## monoclinic SrIn<sub>2</sub>I<sub>4</sub> in C2/m, #12
r2SCAN meta-GGA results
static ε<sub>r</sub>: 12.1

## orthorhombic ordered Mg<sub>0.4</sub>Cd<sub>0.6</sub>S<sub>0.8</sub>Se<sub>0.2</sub> in Imm2, #44
r2SCAN meta-GGA results
static ε<sub>r</sub>: 7.9

## orthorhombic ordered BaS<sub>0.2</sub>Se<sub>0.8</sub> in Immm, #71, +0.8% uniaxial strain along [010]
r2SCAN meta-GGA results
static ε<sub>r</sub>: 12.9

## Ga3AlP2As2 in Pmm2, at 1 GPa
DFT (PBEsol) results
remark: doubtful
static ε<sub>r</sub>: 13.0

## cubic potassium antimony hexafluoride in Fm-3m, #225
DFT (PBEsol) results
static ε<sub>r</sub>: 3.2

## rhombohedral PbBi<sub>2</sub>SnO<sub>6</sub> in R3, #146
DFT (PBEsol) results
static ε<sub>r</sub>: 41.8

## LiVF6 in Fm-3m
r2SCAN meta-GGA results
static ε<sub>r</sub>: 7.0

## tetragonal LaYO<sub>2</sub>H<sub>2</sub> in P-4m2, #115, 1 + 1 superlattice
r2SCAN meta-GGA results
static ε<sub>r</sub>: 16.7

## SrZnO2 in R-3m, -2% biaxial strain in the (10-10) plane
DFT (PBEsol) results
static ε<sub>r</sub>: 6.8

## monoclinic ordered In<sub>0.5</sub>Ga<sub>0.5</sub>S<sub>0.5</sub>Te<sub>0.5</sub> in Pm, #6
DFT (PBEsol) results
remark: doubtful
static ε<sub>r</sub>: 21.6

## rhombohedral caesium hexachloroantimonate in R-3, #148, -1.2% biaxial strain in the (0001) plane
r2SCAN meta-GGA results
static ε<sub>r</sub>: 5.5

## monoclinic GaAl<sub>5</sub>P<sub>5</sub>As in Cm, #8, +2% biaxial strain in the (001) plane, other dimensions held
r2SCAN meta-GGA results
static ε<sub>r</sub>: 10.3

## trigonal Be<sub>3</sub>Zn<sub>3</sub>S<sub>5</sub>Se in P3m1, #156
DFT (PBEsol) results
static ε<sub>r</sub>: 8.5

## monoclinic MgLi<sub>2</sub>SiSSe<sub>3</sub> in Cm, #8
DFT (PBEsol) results
static ε<sub>r</sub>: 7.4

## monoclinic NaO<sub>2</sub>Cl in C2/c, #15, +1% uniaxial strain along [001], other dimensions held
r²SCAN+D3(BJ) results
static ε<sub>r</sub>: 4.5

## tetragonal ordered Mg<sub>0.4</sub>Cd<sub>0.6</sub>Te in I-4m2, #119, +0.8% uniaxial strain along [100]
DFT (PBEsol) results
remark: doubtful
static ε<sub>r</sub>: 10.0

## trigonal NaLiZnS<sub>2</sub> in P3m1, #156
r2SCAN meta-GGA results
static ε<sub>r</sub>: 8.9

## powellite (calcium molybdenum oxide), +2% uniaxial strain along [001]
DFT (PBEsol) results
static ε<sub>r</sub>: 11.9
experiment: unstrained CaMoO4 (scheelite, I41/a): static permittivity = 9.5 (ceramic, microwave, 2% Mo excess, sintered at 1000 C)

## monoclinic ordered Cs<sub>0.4</sub>Li<sub>0.6</sub>I in C2/m, #12
DFT (PBEsol) results
static ε<sub>r</sub>: 8.9

## Sn2TaNbO7 in Cm, +1% uniaxial strain along [001]
DFT (PBEsol) results
static ε<sub>r</sub>: 39.2

## Be2ZnHgS4 in P-42m, +1% biaxial strain in the (001) plane
DFT (PBEsol) results
static ε<sub>r</sub>: 10.4

## tetragonal Rb<sub>2</sub>ZnGeSe<sub>4</sub> in I-42m, #121, -3% biaxial strain in the (100) plane, other dimensions held
r2SCAN meta-GGA results
static ε<sub>r</sub>: 7.8

## orthorhombic strontium hafnium oxide in Cmcm, #63, +3% biaxial strain in the (001) plane
DFT (PBEsol) results
static ε<sub>r</sub>: 75.3
experiment: unstrained SrHfO3 (orthorhombic perovskite, Pnma): static permittivity = 26.2 (300 K, parallel-plate capacitance)

## monoclinic ordered Sc<sub>2</sub>Se<sub>1.5</sub>S<sub>0.5</sub>Te in C2, #5
DFT (PBEsol) results
remark: doubtful
static ε<sub>r</sub>: 23.9

## Ba6SSe4Te in C2/m, no. 12
r2SCAN meta-GGA results
static ε<sub>r</sub>: 12.9

## monoclinic ordered Cd<sub>0.2</sub>Mg<sub>0.8</sub>S<sub>0.4</sub>Te<sub>0.6</sub> in Cm, #8
DFT (PBEsol) results
static ε<sub>r</sub>: 8.5

## tetragonal ZrPbO<sub>4</sub> in I4<sub>1</sub>md, #109
DFT (PBEsol) results
remark: doubtful
static ε<sub>r</sub>: 30.8

## t-zirconium oxide
DFT (PBEsol) results
remark: doubtful: two programs disagree under PBEsol
static ε<sub>r</sub>: 51.7
experiment: static permittivity = 26 (tetragonal, ceramic, 298 K, at 100 kHz)

## orthorhombic Ca<sub>2</sub>HgF<sub>6</sub> in Immm, #71, +1.2% biaxial strain in the (001) plane
DFT (PBEsol) results
static ε<sub>r</sub>: 9.6

## RbKSe in F-43m
DFT (PBEsol) results
static ε<sub>r</sub>: 6.3

## B7NAs6 in R3
DFT (PBEsol) results
static ε<sub>r</sub>: 10.4

## Rb2K3AgO2Te in Pmm2, +3% biaxial strain in the (100) plane, other dimensions held
DFT (PBEsol) results
static ε<sub>r</sub>: 9.2